First-principles data

Br$_6$CsKW in F$\bar{4}$3m
functional: LDA+U
calculated band-gap energy: 0.00 eV

Rb$_4$SSe$_4$Te in Cm, +1.6% biaxial strain in the (100) plane
functional: PBEsol
calculated band-gap energy: 0.75 eV

AsInLaSe$_4$Tl in P2/m
functional: SCAN
calculated band-gap energy: 0.00 eV

Li3SbSSe3 in R3m
functional: PBEsol
calculated band-gap energy: 1.85 eV

Co$_6$Ge$_2$Sc$_3$U in P3m1, +2% biaxial strain in the (0001) plane
functional: HISS
calculated band-gap energy: 0.00 eV

NbSbTi in P4/nmm
functional: HSE06
calculated band-gap energy: 0.00 eV

SeTeV in P$\bar{3}$m1
functional: HSE06+D3(BJ)
calculated band-gap energy: 0.00 eV

CHfTa$_2$ in Cmmm, +2% uniaxial strain along [100]
functional: SG4
calculated band-gap energy: 0.00 eV

ClCr$_2$ISe$_2$ in Pmm2, +1% biaxial strain in the (001) plane
functional: evGW@r²SCAN
calculated band-gap energy: 1.89 eV

Cs2HfO3 in Cmcm
functional: DD-RSH-CAM
calculated band-gap energy: 6.98 eV

GeAs2S2Te2 in Imm2, on the lattice of GeSb2S2Te2
functional: PBEsol
calculated band-gap energy: 0.00 eV

face-centered cubic Ir, +3% biaxial strain in the (110) plane, other dimensions held
functional: HSE06
calculated band-gap energy: 0.00 eV
lab value: unstrained Ir (Fm-3m): band gap = 0 eV (a metal, no gap)